DFT results

## W2C [Pbcn], (001) surface, 5.2 Å film
PBEsol results
work function: 4.14 eV
lab value: W2C (phase not stated): work function = 4.58 eV (thermionic emission)

## hexagonal germanium (Ge) [P63/mmc, No. 194], (0001) slab, 12.4 Å thick
PBEsol results
work function: 4.12 eV
lab value: Ge (Fd-3m): work function = 4.5 eV (contact potential)

## MoSi2-type TaNi2, (1 1 0) slab, 11.2 Å thick
PBE results
work function: 4.71 eV

## cubic gold (Au) [Im-3m, No. 229], (0 0 1) slab, 8.3 Å thick
PBE results
work function: 4.89 eV
lab value: Au (fcc, Fm-3m): work function = 5.47 eV (single crystal, (001) face)

## 1T-tantalum disulphide, nanosheet, 4-layer-thick film
SCAN results
work function: 5.18 eV
lab value: TaS2 (P-3m1): work function = 5.2 eV

## monoclinic TaNb2N3 [Cm, No. 8], (0 1 0) slab, 5.9 Å thick
PBE results
work function: 4.19 eV

## Th2S3-type dititanium trioxide, (0 0 1) slab, 12.3 Å thick
PBE results
work function: 3.52 eV
lab value: Ti2O3 (R-3c): work function = 3.9 eV (single crystal, (10-12) face, UHV cleaved)

## tetragonal Ti3Pt2NiGe3 [I-4m2, No. 119], (1 0 0) slab, 4.1 Å thick
r2SCAN results
work function: 4.48 eV

## tetragonal copper monoxide (CuO) [P42/mmc, No. 131], (1 0 1) slab, 7.6 Å thick
PBEsol results
work function: 5.44 eV
lab value: CuO (C2/c): work function = 5.34 eV (photoelectric threshold of semiconductor, surface possibly not fully clean)

## B1 hafnium(IV) carbide, (1 1 0) slab, 6.6 Å thick
r2SCAN results
work function: 3.24 eV
lab value: HfC (Fm-3m): work function = 3.47 eV (298 K)

## NbWS4, nanosheet
PBE results
work function: 5.91 eV

## hexagonal titanium monosilicide (TiSi) [P63/mmc, No. 194], (10-10) slab, 5.9 Å thick
r2SCAN results
work function: 4.50 eV

## CdI2-type FeBr2 [P-3m1], sheet, 5 layers
r²SCAN+rVV10 results
work function: 5.23 eV

## rhombohedral CoFe [R-3m, No. 166], (11-20) slab, 3.7 Å thick
PBEsol results
work function: 4.32 eV

## hexagonal LaY [P-6m2, No. 187], (11-20) slab, 5.3 Å thick
LDA results
work function: 3.08 eV

## trigonal Hf2TeSe3 [P-3m1, No. 164], nanosheet, 1L
LDA results
work function: 5.33 eV

## trigonal CoRhAl [P3m1, No. 156], (11-20) slab, 5.4 Å thick
revPBE results
work function: 4.34 eV

## tetragonal niobium monophosphide (NbP) [I41md, No. 109], (1 0 0) slab, 10.0 Å thick
rev-vdW-DF2 results
work function: 4.87 eV

## monoclinic GaTaTe4 [P2/m, No. 10], nanosheet, 1L
LDA results
work function: 5.05 eV

## IrPt, (010)-oriented film, ~8 Å thick, outermost Ir replaced by Co
PBE results
work function: 4.97 eV

## AgPb, (110)-oriented film, thickness ≈ 13 Å
r2SCAN results
work function: 3.96 eV

## Ti3Nb2N5 [Immm], (001) surface, 7.6 Å film
r²SCAN+rVV10 results
work function: 3.39 eV

## hafnium(IV) oxide (HfO2), (100)-oriented film, ~7 Å thick, outermost O replaced by Se
optB88-vdW results
remark: doubtful
work function: 3.97 eV

## orthorhombic PdNiGeSi [Pmn21, No. 31], (1 0 0) slab, 3.5 Å thick
PBE results
work function: 4.63 eV

## L10 MnGa [P4/mmm, No. 123], (1 0 1) slab, 13.1 Å thick
PBE results
work function: 4.51 eV

## trigonal titanium disulphide (TiS2) [P-3m1, No. 164], nanosheet, 2-layer-thick film
LDA results
work function: 6.09 eV

## MnP-type platinum monosilicide, (1 0 0) slab, 11.2 Å thick
PBE results
work function: 4.98 eV
lab value: PtSi (Pnma): work function = 5.4 eV (300 K)

## monoclinic TiGeSi [C2/c, No. 15], (0 1 0) slab, 8.3 Å thick
r2SCAN results
work function: 4.52 eV

## HfSSe, V_Se^{0} defect in a sheet, supercell size: 36 atoms
PBEsol results
work function: 4.88 eV

## orthorhombic Ca2AgSi [Amm2, No. 38], (0 1 0) slab, 5.9 Å thick
PBE results
work function: 3.05 eV

## MoNi [P4/mmm], (101) surface, 6.4 Å film
PBEsol results
work function: 5.03 eV

## Nb2W2S4Te3Se, nanosheet
PBEsol results
work function: 5.62 eV